First-principles data

DFT (r2SCAN) gives rhombohedral C (space group R-3) an average volume per atom of 6 Å^3/atom. When C (Fd-3m) is measured, the volume is 5.67 Å³/atom (diffraction).